crystal	symmetry	system	functional	remark	result	measured
NaS	P63/mmc	at 6 GPa	PBE	-	volume 19 Å³/atom	NaS (R-3m) at ambient pressure: volume 26.23 Å³/atom (diffraction)
Al2O6ScY	#164	-	PBEsol0	-	theoretical smallest direct gap 6.446 eV	-
Al3As3InP	#6	-	PET-OMat-S (machine-learned potential)	-	volume 24 Å³/atom	-
orthorhombic perovskite O3SrZr	#62	+2.25% equibiaxial strain in (001)	HSE06@PBE	-	theoretical band gap 5.5 eV	-
GaLi3	#225	+1% axial strain in the [111] direction	MACE-MPA-0 (machine-learned potential)	-	volume 16 Å³/atom	-
KNbO3	#12	-	HSE06+D3(BJ)	-	theoretical band gap 5.0 eV	-
ordered Hf0.5Zr0.5O2	#14	-3% equibiaxial strain in (001)	PBE	-	theoretical band gap 3.7 eV	-
ZnIn2Se4	I-4	+0.75% biaxial strain in the (001) plane	r2SCAN	-	lattice constant a 5.791 Å; lattice constant c 11.55 Å; density 5.239 g/cm³; mean distance to the nearest neighbour 2.515 Å; shortest distance from Zn to its first shell of neighbours 2.477 Å; longest distance from Zn to its first shell of neighbours 2.477 Å	unstrained ZnIn2Se4 (defect chalcopyrite, I-4): a = 5.711, c = 11.42 Å (298 K), density 5.36 g/cm³ (298 K)
CdMnSeTe	#156	-	PET-OMat-S (machine-learned potential)	-	volume 24 Å³/atom	-
ordered WS1.75Te0.25	#156	+1.5% axial strain in the [11-20] direction	GFN1-xTB (tight binding)	-	electron effective mass 0.63 m_e	-
ordered PdGe0.5Si0.5	#4	-	PBEsol	-	shortest distance from Pd to its first shell of neighbours 2.426 Å; longest distance from Pd to its first shell of neighbours 3.189 Å	-
NbS2	-	sheet	PBEsol	-	work function 5.3 eV	-
PdPtTe2	R3m	-	rev-vdW-DF2	-	volume 23 Å³/atom	-
zincblende AlAs	#216	-	PET-OMat-S (machine-learned potential)	-	volume 24 Å³/atom	volume 22.67 Å³/atom (diffraction)
ZrHfTi2O8	P-1	-1% biaxial strain in the (001) plane	PBE	-	volume 12 Å³/atom	-
ordered Bi2S1.5Te1.5	#160	-	PBE+D3(BJ)	doubtful: the gap is so narrow that the bands may be inverted	hole mass (harmonic mean over directions) 0.437 m_e	-